DFT results

At the DFT-r2SCAN level, Ir4CeLa (space group F-43m, No. 216) shows a shear modulus μ of 70 GPa and a Young's modulus of 187 GPa.

At the LDA force theorem level, L10 FeNi (space group P4/mmm) (transition: Curie) shows a Curie-Weiss temperature Θ_CW from force-theorem exchange parameters of 1342 K, a magnon bandwidth from the magnetic force theorem of 336 meV and a force-theorem spin wave stiffness coefficient of 480 meV Å². Measurements on Fe0.5Ni0.5 (alloy, Fm-3m) find a spin-wave stiffness of 200 meV Å² (293 K).

At the a Pourbaix diagram (r2SCAN, with tabulated energies of ions and oxides) level, spinel zinc cobaltite (pH: 14, window: potential) shows a largest thermodynamic driving force for aqueous decomposition at pH 14 over the 0.6 to 1.5 V potential window of 0.00 eV atom⁻¹, a maximum fraction of atoms other than O and H dissolved or released as gas at pH 14 between 0.6 and 1.5 V of 0.0 %, a volume of O-bearing solid corrosion products normalised to the parent volume where the parent is least stable in the 0.6 to 1.5 V window at pH 14 of 0.0, a lowest potential of thermodynamic stability in a pH 14 aqueous electrolyte of 0.6 V and an upper potential limit of stability in water at pH 14 of 2.06 V.

At the r2SCAN+U level, MoFe2Na2O5 (space group C2/m, No. 12) shows an average volume per atom of 10.7 A^3/atom.